Computed values

formula & space group & case & method & remark & result & lab value \\
\hline
β-GaS & P63/mmc & - & PBEsol+D3(BJ) & doubtful: it includes the strain energy of another functional's geometry & formation energy from the elements -0.73 eV/atom & formation enthalpy -210 kJ/mol (298 K, thermochemical tables) \\
Ag2O3 & Fdd2 & (010) surface, 9.7 Å film & SevenNet-l3i5 (machine-learned potential) & - & E_surf 0.84 J/m² & - \\
monoclinic SnGe₂Te₃ & Cm & - & PBE & - & average volume per atom 30.1 Å³ per atom & - \\
delafossite copper indium oxide & R3̄m & Hg_In, 1 of 7 replaced & HSE06+D3(BJ) & - & theoretical largest Eg near the Fermi energy 0.913 eV; theoretical highest occupied to lowest unoccupied eigenvalue gap 0.000 eV; total magnetic moment per cell 1 μ_B; max. atomic spin moment ms 0.184 μ_B & - \\
GeO2 & - & (001) film, about 11 Å thick, with Se for the outermost O & PBE0@PBE & - & CBM depth below vacuum 4.36 eV & - \\
InN (indium(III) nitride) & - & thin film exposing the (112̄0) face, thickness ~7 Å, Sc replacing the outermost In atoms & PBEsol & - & average nearest-neighbour interatomic distance 2.049 Å; thickness between the outermost atoms 5.035 Å; nearest-neighbor distance between a substituted site and the rest of the film 2.001 Å & - \\
beta′-CuZn & - & - & PBE & - & mean density of states in a window of roughly ±0.2 eV centred on EF 0.252 states/eV per atom; ⟨vF⟩ 12.84 10⁵ m/s & - \\
SrCa3O4 & C2/m & - & rigid-ion Morse (force field) & - & average volume per atom 14.4 Å³ per atom & - \\
MnPtSb & F-43m & (110) surface, 11.0 Å film & BLYP & - & mean density of states in a window of roughly ±0.2 eV centred on EF 0.377 states/eV per atom; DOS spin polarization near EF 53.88 %; max. atomic spin moment ms 4.058 μ_B & - \\
Al4SnO8 & C2/m & N substituting for O (next to 4 Al), 1 in 24 & r²SCAN & - & total magnetic moment per cell 1 μ_B; max. atomic spin moment ms 0.528 μ_B & - \\
rock-salt ZrN & Fm-3m & neutral N vacancy, 32-atom cell, Zr-rich & MACE-MPA-0 (machine-learned potential) & - & ΔEf -0.50 eV & - \\
HfO2 & P42/nmc & (100) surface, 9.0 Å film & HSE06@PBE & - & CBM depth below vacuum 1.46 eV & HfO2 (phase not stated): electron affinity 2.7 eV \\